Cs (Im-3m)
functional: r2SCAN
elastic constant C44: 1.24 GPa
Poisson's ratio (Hill average): 0.341
experiment: C44 1.48 GPa (bcc, single crystal, 78 K), Poisson's ratio 0.295

cubic platinum (Fm-3m, No. 225)
functional: PBE
elastic constant C44: 65.51 GPa
experiment: C44 76.5 GPa (single crystal, 300 K)

hexagonal Co₂PAs (P-6m2, No. 187)
functional: PET-OMat-S (machine-learned potential)
elastic constant C44: 94.02 GPa
Poisson's ratio (Hill average): 0.338
longitudinal speed of sound in a polycrystal: 6.085 km/s
transverse speed of sound in a polycrystal: 3.013 km/s
elastic Debye temperature: 429.0 K

wurtzite GaSb (P63mc), on the lattice of AlSb
functional: AM05
elastic constant C44: 25.10 GPa
Poisson's ratio (Hill average): 0.232
longitudinal speed of sound in a polycrystal: 4.051 km/s
transverse speed of sound in a polycrystal: 2.392 km/s
elastic Debye temperature: 254.8 K
experiment: unstrained GaSb (F-43m): longitudinal speed of sound 4.26 km/s (298 K), transverse speed of sound 2.52 km/s; unstrained GaSb (zincblende, F-43m): Poisson's ratio 0.31, Debye temperature 266.1 K (from elastic constants, referred to 0 K)

tetragonal BiPb (P4/mmm, No. 123), on the lattice of NaBi
functional: SevenNet-0 (machine-learned potential)
elastic constant C44: 10.55 GPa
Poisson's ratio (Hill average): 0.455
longitudinal speed of sound in a polycrystal: 2.564 km/s
transverse speed of sound in a polycrystal: 0.736 km/s
elastic Debye temperature: 81.22 K

chalcopyrite zinc tin arsenide
functional: PBE+D3
elastic constant C44: 43.05 GPa
Poisson's ratio (Hill average): 0.274
longitudinal speed of sound in a polycrystal: 4.373 km/s
transverse speed of sound in a polycrystal: 2.439 km/s
elastic Debye temperature: 273.9 K
experiment: transverse speed of sound 2.49 km/s, Debye temperature 270 K (from elastic constants)

wurtzite gallium arsenide
functional: GFN1-xTB (tight binding)
elastic constant C44: 23.48 GPa
Poisson's ratio (Hill average): 0.272
Vickers hardness (empirical estimate): 4.457 GPa
longitudinal speed of sound in a polycrystal: 4.345 km/s
transverse speed of sound in a polycrystal: 2.432 km/s
elastic Debye temperature: 279.2 K
experiment: GaAs (F-43m): longitudinal speed of sound 5.09 km/s (298 K), transverse speed of sound 3.35 km/s (single crystal, 300 K, piezoelectrically active shear mode); GaAs (cubic, F-43m): Debye temperature 345 K (300 K); GaAs (sphalerite, F-43m): Poisson's ratio 0.29; GaAs (zinc blende, F-43m): microindentation hardness 721 kgf/mm² (20 g load, PMT-3 microhardness tester)

YSc2Al2N5 (R3m)
functional: MACE-MPA-0 (machine-learned potential)
elastic constant C44: 123.5 GPa
Poisson's ratio (Hill average): 0.248
longitudinal speed of sound in a polycrystal: 8.910 km/s
transverse speed of sound in a polycrystal: 5.155 km/s
elastic Debye temperature: 768.3 K

Ba3PbTa2O9 (P-3m1)
functional: MACE-MPA-0 (machine-learned potential)
elastic constant C44: 42.43 GPa

CuAu-I-type Ga₂SbAs
functional: PBEsol
elastic constant C44: 43.63 GPa
Poisson's ratio (Hill average): 0.253
Vickers hardness (empirical estimate): 5.248 GPa
longitudinal speed of sound in a polycrystal: 4.388 km/s
transverse speed of sound in a polycrystal: 2.524 km/s
elastic Debye temperature: 283.2 K

B1 zirconium nitride
functional: r2SCAN
elastic constant C44: 128.6 GPa
Poisson's ratio (Hill average): 0.247
longitudinal speed of sound in a polycrystal: 8.132 km/s
transverse speed of sound in a polycrystal: 4.713 km/s
elastic Debye temperature: 678.8 K
experiment: C44 138 GPa (295 K, neutron scattering), Poisson's ratio 0.25, Debye temperature 515 K (B1, calorimetric, computed per mole of metal atoms only, low-temperature specific heat)

Al3PAs2 (I-4m2)
functional: PET-OMAD-S (machine-learned potential)
elastic constant C44: 49.09 GPa
Poisson's ratio (Hill average): 0.279
Vickers hardness (empirical estimate): 5.655 GPa
longitudinal speed of sound in a polycrystal: 6.093 km/s
transverse speed of sound in a polycrystal: 3.375 km/s
elastic Debye temperature: 399.3 K

AgInSn2 (P-6m2)
functional: MACE-MPA-0 (machine-learned potential)
elastic constant C44: 12.87 GPa
Poisson's ratio (Hill average): 0.413
longitudinal speed of sound in a polycrystal: 2.731 km/s
transverse speed of sound in a polycrystal: 1.050 km/s
elastic Debye temperature: 118.0 K

rhombohedral GeSi₃ (R-3m, No. 166)
functional: GFN1-xTB (tight binding)
elastic constant C44: 39.15 GPa
Poisson's ratio (Hill average): 0.276
Vickers hardness (empirical estimate): 6.477 GPa
longitudinal speed of sound in a polycrystal: 6.927 km/s
transverse speed of sound in a polycrystal: 3.853 km/s
elastic Debye temperature: 452.2 K

trigonal AlAgTi (P3m1, No. 156)
functional: EAM (force field)
elastic constant C44: 16.10 GPa
Poisson's ratio (Hill average): 0.378
longitudinal speed of sound in a polycrystal: 4.465 km/s
transverse speed of sound in a polycrystal: 1.979 km/s
elastic Debye temperature: 256.7 K

tetragonal InBAs₂ (P-4m2, No. 115)
functional: r2SCAN
elastic constant C44: 58.26 GPa
Poisson's ratio (Hill average): 0.254
Vickers hardness (empirical estimate): 7.395 GPa
longitudinal speed of sound in a polycrystal: 5.141 km/s
transverse speed of sound in a polycrystal: 2.951 km/s
elastic Debye temperature: 357.5 K

trigonal HgCdBeSe₃ (P3m1, No. 156)
functional: PET-OMat-S (machine-learned potential)
elastic constant C44: 15.19 GPa
Poisson's ratio (Hill average): 0.350
longitudinal speed of sound in a polycrystal: 3.425 km/s
transverse speed of sound in a polycrystal: 1.645 km/s
elastic Debye temperature: 186.5 K

In3Al3N4As2 (P3m1)
functional: MACE-MPA-0 (machine-learned potential)
elastic constant C44: 39.43 GPa
Poisson's ratio (Hill average): 0.331
Vickers hardness (empirical estimate): 5.786 GPa
longitudinal speed of sound in a polycrystal: 5.462 km/s
transverse speed of sound in a polycrystal: 2.747 km/s
elastic Debye temperature: 355.3 K

InGaS2 (P-6m2)
functional: PET-OMAD-S+D3(BJ) (machine-learned potential)
elastic constant C44: 8.61 GPa
Poisson's ratio (Hill average): 0.303

Mn2CoPt (P4/mmm)
functional: SevenNet-l3i5 (machine-learned potential)
elastic constant C44: 104.5 GPa
Poisson's ratio (Hill average): 0.336
longitudinal speed of sound in a polycrystal: 4.895 km/s
transverse speed of sound in a polycrystal: 2.435 km/s
elastic Debye temperature: 340.3 K

tetragonal SnSi₃ (P-4m2, No. 115), on the lattice of GeSi3
functional: SevenNet-l3i5 (machine-learned potential)
elastic constant C44: 28.96 GPa
Poisson's ratio (Hill average): 0.380
longitudinal speed of sound in a polycrystal: 5.881 km/s
transverse speed of sound in a polycrystal: 2.588 km/s
elastic Debye temperature: 314.3 K

tetragonal PbCd₂GeAs₄ (I-4, No. 82)
functional: PET-OMat-S (machine-learned potential)
elastic constant C44: 27.32 GPa
Poisson's ratio (Hill average): 0.310
longitudinal speed of sound in a polycrystal: 3.489 km/s
transverse speed of sound in a polycrystal: 1.832 km/s
elastic Debye temperature: 199.1 K

trigonal GaInAs₂ (P3m1, No. 156)
functional: r2SCAN+D3(BJ)
elastic constant C44: 29.18 GPa
Poisson's ratio (Hill average): 0.269
Vickers hardness (empirical estimate): 5.283 GPa
longitudinal speed of sound in a polycrystal: 4.485 km/s
transverse speed of sound in a polycrystal: 2.522 km/s
elastic Debye temperature: 284.8 K

LaYPt4Ge4 (P4mm)
functional: PET-MAD-S 1.6 (machine-learned potential)
elastic constant C44: 35.76 GPa